{"formula": "BiNb2S6", "sg": "C2/m", "xc": "HSE12s", "calculated VBM–CBM gap [eV]": 0.00}
{"formula": "K2NiF4 (potassium tetrafluoronickelate(II))", "sg": "I4/mmm", "xc": "LDA", "remark": "not the ground state", "magnetization M [μ_B/atom]": 0.28}
{"formula": "MoHf7", "sg": "P4/mmm", "xc": "HSE06", "calculated VBM–CBM gap [eV]": 0.00}
{"formula": "SnNi3", "sg": "Pmmn", "xc": "vdW-DF3-opt1", "density of states within about 0.2 eV of the Fermi energy [states/eV per atom]": 0.635}
{"formula": "AgNi", "sg": "Pmma", "xc": "EAM (force field)", "remark": "without LO-TO splitting", "highest phonon wavenumber at q = 0 (without LO–TO splitting) [cm-1]": 218}
{"formula": "Ni4Pd2Co", "sg": "R3m", "xc": "PBEsol", "formation energy from the elements [eV atom⁻¹]": 0.09}
{"formula": "CdZn4Se3Te2", "sg": "Cm", "xc": "r2SCAN", "formation energy from the elements [eV atom⁻¹]": -0.70}
{"formula": "AgPdCa", "sg": "Imma", "xc": "SevenNet-0 (machine-learned potential)", "remark": "without LO-TO splitting", "highest phonon wavenumber at q = 0 (without LO–TO splitting) [cm-1]": 217}
{"formula": "Rh4La3Ge4", "sg": "Immm", "xc": "PBEsol", "V/N [Å³ per atom]": 19.9}
{"formula": "Au3AgPd4V4", "sg": "C2", "case": "+1% biaxial strain parallel to (001)", "xc": "r2SCAN", "calculated VBM–CBM gap [eV]": 0.00}
{"formula": "CoRuMoNb", "sg": "F-43m", "case": "uniaxially strained by +2.4% along [111], zero transverse strain", "xc": "PBEsol", "magnetization M [μ_B/atom]": 0.27}
{"formula": "YTeS", "sg": "Cm", "xc": "PBEsol", "remark": "doubtful", "reciprocal of the direction-averaged inverse hole effective mass [m_0]": 0.736}
{"formula": "Cu3Ti2", "sg": "P4/nmm", "case": "+3.6% biaxial strain parallel to (001)", "xc": "AM05", "density of states within about 0.2 eV of the Fermi energy [states/eV per atom]": 0.542, "degree of spin polarisation around EF [%]": 0.31, "largest local magnetic moment (spin contribution) [μB]": 0.205}
{"formula": "V6HfP4", "sg": "P-6m2", "xc": "MACE-MPA-0 (machine-learned potential)", "bulk modulus K [GPa]": 224}
{"formula": "Zn2Rh4TiGe", "sg": "I4mm", "xc": "HSE06", "density of states within about 0.4 eV of the Fermi energy [states/eV per atom]": 0.212}
{"formula": "Sr2PbO4", "sg": "I4/mmm", "xc": "r2SCAN", "V/N [Å³ per atom]": 16.3, "observed": "Sr2PbO4 (Pbam): volume = 15.47 Å³/atom (diffraction)"}
{"formula": "MoTa6", "sg": "I4/mmm", "case": "-3% biaxial strain parallel to (110)", "xc": "r2SCAN", "V/N [Å³ per atom]": 17.2}
{"formula": "Bi2Al2Ca", "sg": "R-3m", "xc": "r2SCAN", "formation energy from the elements [eV atom⁻¹]": -0.34}
{"formula": "Cu2ScCaGe2", "sg": "P-3m1", "xc": "PBEsol", "density of states within about 0.2 eV of the Fermi energy [states/eV per atom]": 0.397}
{"formula": "ordered Cd0.8Mg0.2Se0.1S0.1Te0.8", "sg": "P1", "case": "1.5 GPa", "xc": "PBEsol", "electron effective mass [m_0]": 0.09}
{"formula": "Al2Cu4Co", "sg": "R-3m", "xc": "r2SCAN", "magnetization M [μ_B/atom]": 0.15}
{"formula": "V2WTaC4", "sg": "C2/m", "case": "at the lattice parameters of ZrWV2C4", "xc": "LDA", "calculated VBM–CBM gap [eV]": 0.00}
{"formula": "Au4Ti", "sg": "I4/m", "xc": "PET-MAD-S 1.6 (machine-learned potential)", "formation energy from the elements [eV atom⁻¹]": -0.29}
{"formula": "CoV5Si2", "sg": "P-4m2", "xc": "MS0", "formation energy from the elements [eV atom⁻¹]": -0.42}
{"formula": "Cu2Ga2Sr3O5Se2", "sg": "I4/mmm", "case": "+1% [100] uniaxial strain", "xc": "SevenNet-l3i5 (machine-learned potential)", "V/N [Å³ per atom]": 15.5}
{"formula": "ordered Bi2S0.5Se0.5Te2", "sg": "Cm", "xc": "HSE06+D3(BJ)", "electron effective mass [m_0]": 0.16}
{"formula": "GaRu2La2Si", "sg": "P4mm", "xc": "OFR2", "remark": "doubtful: it includes the strain energy of another functional's geometry", "formation energy from the elements [eV atom⁻¹]": -0.67}
{"formula": "ordered Hg0.5Zn0.5Se", "sg": "Cm", "case": "-0.75% [11-20] uniaxial strain", "xc": "Stillinger-Weber (force field)", "ΔE vs. the undeformed cell [meV per atom]": 0.330, "σ_uniaxial (tensile > 0) [GPa]": -0.540}
{"formula": "ZnAg4Sc5", "sg": "P4/mmm", "case": "-3% [110] uniaxial strain", "xc": "PET-OMAD-S (machine-learned potential)", "ΔE vs. the undeformed cell [meV per atom]": 4.789, "σ_uniaxial (tensile > 0) [GPa]": -2.624}
{"formula": "CsZnP", "sg": "P-6m2", "xc": "r2SCAN", "remark": "doubtful", "electron effective mass [m_0]": 0.22}
{"formula": "Al2Au6Ni3Ir", "sg": "P3m1", "xc": "AM05", "remark": "doubtful: it includes the strain energy of another functional's geometry", "formation energy from the elements [eV atom⁻¹]": -0.02}
{"formula": "SrCaPd8Sn4", "sg": "I422", "xc": "r2SCAN", "V/N [Å³ per atom]": 20.0}